DFT (r2SCAN) predicts that SnNi2AuIn2 (space group Cmmm, #65) has a volume per atom of 18.8 A^3/atom.
rev-vdW-DF2 gives ScSb3S3Te3 (space group Pm, #6) a volume per atom of 28.6 A^3/atom.
DFT-PBEsol gives MoAu2 (space group Immm, #71) a volume per atom of 16.2 A^3/atom.
WC gives Na5CuN2 (space group I4/mmm) (+0.5% uniaxial strain along [001]) a volume per atom of 23.1 A^3/atom.
DFT (r2SCAN) gives Hf3SiO (space group Cmcm) a volume per atom of 15.8 A^3/atom.
DFT (r2SCAN) gives Hg2Zn3Te5 (space group I-4m2, #119) ((001) biaxial strain, ε = +1.5%) a volume per atom of 31.6 A^3/atom.
DFT-PBEsol gives TiNbF6 (space group Fm-3m) (remark: doubtful) a volume per atom of 15.9 A^3/atom.
DFT (r2SCAN) gives CuAgAl2Te4 (space group P1, #1) ((001) biaxial strain, ε = +3%) a volume per atom of 30.2 A^3/atom.
MS1 gives layered perovskite Sr2RuO4 (space group I4/mmm, #139) (under 15 GPa pressure) a volume per atom of 12.7 A^3/atom. Experiment gives Sr2RuO4 (I4/mmm) at ambient pressure a volume of 13.75 Å³/atom (diffraction).
r2SCAN+D3(BJ) predicts that Cu2RhI6 (space group R-3) has a volume per atom of 29.4 A^3/atom.
PET-OMAD-S (machine-learned potential) gives TaC (space group P63/mmc, #194) a volume per atom of 12.9 A^3/atom. Experiment gives TaC (Fm-3m) a volume of 11.04 Å³/atom (diffraction).
PET-OMAD-S (machine-learned potential) gives NaCuSe (space group P63/mmc, #194) a volume per atom of 19.8 A^3/atom. Experiment gives NaCuSe (P4/nmm) a volume of 19.11 Å³/atom (diffraction).
DFT (r2SCAN) predicts that GaInPAs (space group Pmm2, #25) has a volume per atom of 24.2 A^3/atom.
PET-OMat-S (machine-learned potential) predicts that Ba2LaCoO6 (space group Fm-3m, #225) ((001) biaxial strain, ε = -1%) has a volume per atom of 14.8 A^3/atom.
HSE12s+SOC gives Bi6Se5 (space group C2/m) a volume per atom of 29.2 A^3/atom.
DFT-PBEsol gives Fe7Co2 (space group P-3m1, #164) ((0001) biaxial strain, ε = +0.5%) a volume per atom of 11.1 A^3/atom.
rev-vdW-DF2 gives BaPdCl6 (space group R-3m, #166) a volume per atom of 25.3 A^3/atom.
PET-MAD-S 1.6 (machine-learned potential) predicts that Ba6SnO8 (space group Fm-3m, #225) has a volume per atom of 20.8 A^3/atom.
hybrid DFT (HSE06) predicts that CsSnBiBr6 (space group P312, #149) has a volume per atom of 45.1 A^3/atom.
DFT-PBEsol gives Ir3Sn4 (space group C2/m, #12) a volume per atom of 19.8 A^3/atom.
r2SCAN+rVV10 predicts that CdPbHg4Se2Te4 (space group C2, #5) has a volume per atom of 30.5 A^3/atom.
DFT-PBEsol gives Nb6MoPd (space group Cmmm) (at 3 GPa) a volume per atom of 16.6 A^3/atom.
DFT-PBEsol predicts that In3Ga2BSb6 (space group P3m1, #156) ((11-20) biaxial strain, ε = -1%) has a volume per atom of 29.2 A^3/atom.
r2SCAN+D3(BJ) predicts that BClBrI (space group P21/m, #11) ((010) biaxial strain, ε = +1%) has a volume per atom of 33.1 A^3/atom.
PET-OMat-S+D3(BJ) (machine-learned potential) gives Na2H11PO8 (space group Pmn21, #31) a volume per atom of 9.4 A^3/atom. Measurements on it find a volume of 9.40 Å³/atom (diffraction).
DFT-PBEsol predicts that SrMoNO2 (space group P4/mmm, #123) has a volume per atom of 12.3 A^3/atom.
SCAN gives Ga3AlPAs3 (space group Pmm2) (-1.5% uniaxial strain along [100]) a volume per atom of 22.0 A^3/atom.
DFT-PBEsol predicts that Sr2CaRuO6 (space group I4/m, #87) ((001) biaxial strain, ε = -0.8%) has a volume per atom of 13.2 A^3/atom.
rVV10 predicts that C6H11NO5 (space group P1, #1) (under 1 GPa pressure) has a volume per atom of 7.8 A^3/atom. Measurements on C6H11NO5 (P1) at ambient pressure find a volume of 8.15 Å³/atom (150 K, diffraction).
r2SCAN-L predicts that Hg2Be2SeTe3 (space group P3m1, #156) has a volume per atom of 27.6 A^3/atom.
PET-MAD-S 1.6 (machine-learned potential) gives Pb4CdS2Se3 (space group R3m, #160) a volume per atom of 27.0 A^3/atom.
DFT (r2SCAN) predicts that PdCo2Pt5Ni2 (space group P2/m, #10) (+2% [100] uniaxial strain) has a volume per atom of 13.8 A^3/atom.